[MACE-MPA-0 (machine-learned potential)] tetragonal HfO2, under uniaxial strain of -0.8% in the [100] direction: mean atomic volume = 11.2 Å3/atom; vs experimental value: unstrained HfO2 (P21/c): volume = 11.53 Å³/atom (diffraction)
[r²SCAN] B2AsN (R3m): mean atomic volume = 9.8 Å3/atom
[LDA] magnesium cadmium zinc oxide MgCdZnO3 (Cm), under biaxial strain of +1.5% in the (001) plane: mean atomic volume = 13.1 Å3/atom
[SevenNet-0 (machine-learned potential)] intermetallic CdSmPd (P-62m): mean atomic volume = 23.0 Å3/atom
[PBEsol] KSbCrO3 (Imm2): mean atomic volume = 14.6 Å3/atom
[PET-OMAD-S+D3(BJ) (machine-learned potential)] empressite (AgTe), under biaxial strain of -1.2% in the (001) plane (remark: doubtful: it relaxed to a cell whose proportions differ from the given one's by over 8%): mean atomic volume = 22.9 Å3/atom; vs experimental value: unstrained AgTe (Pnma): volume = 25.74 Å³/atom (diffraction)
[PBE] Y3Ge6N11 (P4bm): mean atomic volume = 14.0 Å3/atom
[PET-OMat-S (machine-learned potential)] ordered Ge2.5Si0.5N4 (Pm): mean atomic volume = 12.3 Å3/atom
[MACE-MPA-0 (machine-learned potential)] GeC (P-6m2): mean atomic volume = 11.7 Å3/atom
[GFN1-xTB (tight binding)] ordered AlP0.4As0.6 (R3m): mean atomic volume = 21.5 Å3/atom
[SevenNet-0 (machine-learned potential)] Ti2Ta2Co5Ni (P4/mmm): mean atomic volume = 13.2 Å3/atom
[PET-MAD-S 1.6 (machine-learned potential)] Zn2AsI (P-6m2), at a pressure of 2 GPa: mean atomic volume = 21.8 Å3/atom